- cubic GaN, (110) slab, slab thickness = 9.6 Å: PBEsol E_vac − E_VBM 5.9 eV; vs experiment: GaN (P63mc): ionisation energy = 7.5 eV (p-type; sum of electron affinity and band gap)
- Y₂ScInN₄ (I4/mmm), (100) slab, slab thickness = 9.5 Å: PBE0 E_vac − E_VBM 4.3 eV
- RbCuTe (P4/nmm), (100) slab, slab thickness = 4.7 Å: HSEsol E_vac − E_VBM 3.0 eV
- MgGe₃O₄, isolated sheet: PBEsol (remark: doubtful) E_vac − E_VBM 5.4 eV
- ordered InSe₀.₅S₀.₅, isolated sheet: r2SCAN+D4 (remark: doubtful) E_vac − E_VBM 6.5 eV
- PtPdSe2S2 (Pc), sheet, 2 layers: PBEsol E_vac − E_VBM 5.1 eV
- ZrSe₃ (P2₁/m), isolated sheet, 2-layer slab: r2SCAN+rVV10 E_vac − E_VBM 5.4 eV
- PbF₂ (P2₁2₁2₁), (001) slab, slab thickness = 16.1 Å: PW91 E_vac − E_VBM 6.3 eV
- Ga₂Al₃As₄Sb (R3m), (112̄0) slab, slab thickness = 8.3 Å: PBE+D3(BJ) E_vac − E_VBM 5.0 eV
- wurtzite AlAs (P63mc), (10-10) surface, 3.5 Å film: LAK E_vac − E_VBM 5.9 eV; vs experiment: AlAs (F-43m): ionisation energy = 6 eV
- KO3Cl phase II (R3m), (11-20) surface, 17.1 Å film: HSE06@PBE E_vac − E_VBM 7.4 eV
- ordered Sn₀.₅Si₀.₅O₂ (C222₁), (110) slab, slab thickness = 10.2 Å: r2SCAN+D3(BJ) E_vac − E_VBM 8.8 eV
- orthorhombic GeS (Pnma), sheet, 3 layers: LDA E_vac − E_VBM 4.9 eV; vs experiment: GeS (orthorhombic (GeS-type, Pnma)): ionisation energy = 5.7 eV (photoemission)
- beta-PtI₂ (P2₁/c), (001) slab, slab thickness = 13.4 Å: PBEsol E_vac − E_VBM 5.8 eV
- Bi₂Te₃ (R3̄m), isolated sheet, 3-layer slab: rVV10 E_vac − E_VBM 5.0 eV; vs experiment: Bi2Te3 (R-3m): ionisation energy = 5.3 eV (photoemission threshold)
- GaAl₂As₃, (010) surface slab, ~12 Å thick ({110} of the parent cubic lattice): HSE06@PBE E_vac − E_VBM 5.5 eV
- orthorhombic MgGeN₂, (100) slab, slab thickness = 13.8 Å: PW91 E_vac − E_VBM 4.6 eV
- ordered Ga₀.₅Al₀.₅N (R3m), (112̄0) slab, slab thickness = 4.7 Å: PBEsol E_vac − E_VBM 5.4 eV
- corundum-type In₂O₃, (0001) slab, slab thickness = 4.8 Å: HSE06 E_vac − E_VBM 6.5 eV; vs experiment: In2O3 (Ia-3): ionisation energy = 8.15 eV
- ordered Sn₀.₂₅Si₀.₇₅ (C2/m), (110) slab, 3.9 Å layer with hydrogen surface passivation: PBEsol E_vac − E_VBM 5.8 eV
- alpha-cristobalite SiO2 (P41212), (100) surface, 5.1 Å film: PBE0@PBE E_vac − E_VBM 10.3 eV; vs experiment: SiO2 (amorphous): ionisation energy = 9.4 eV
- chalcopyrite CuInS₂ (I4̄2d), (110) slab, slab thickness = 5.8 Å: PBE E_vac − E_VBM 5.2 eV; vs experiment: CuInS2 (I-42d): ionisation energy = 5.05 eV
- A-Gd₂O₃, (0001) slab, slab thickness = 5.8 Å: r2SCAN E_vac − E_VBM 6.1 eV
- Hf2ZrS3Se3, neutral Zr-on-Hf antisite (next to 2 S and 4 Se) in a sheet, 27-atom cell: PBEsol E_vac − E_VBM 5.8 eV
- ordered Hf₀.₅Ti₀.₅O₂ (C2/m), (100) slab, slab thickness = 5.0 Å: PW91 E_vac − E_VBM 6.0 eV
- TiSnS4 (Imma), (110) surface, 7.5 Å film: PBEsol E_vac − E_VBM 6.1 eV
- ZnSe, (10-10) film, about 14 Å thick, with S for the outermost Se: HSE06@PBE E_vac − E_VBM 6.5 eV
- Pb₃CdS₄ (R3̄m), (112̄0) slab, slab thickness = 4.1 Å: HSE06 E_vac − E_VBM 5.5 eV
- PbSnO₂ (R3m), (112̄0) slab, slab thickness = 3.8 Å: HSE06@PBE E_vac − E_VBM 5.2 eV
- GeSi₅ (P3m1), (112̄0) slab, 3.9 Å layer with hydrogen surface passivation: PBE E_vac − E_VBM 5.1 eV
- SnSSe (P3m1), isolated sheet, 4-layer slab: PBE+D3(BJ) E_vac − E_VBM 6.3 eV
- HfO2, (001) film, about 8 Å thick: PBE E_vac − E_VBM 5.2 eV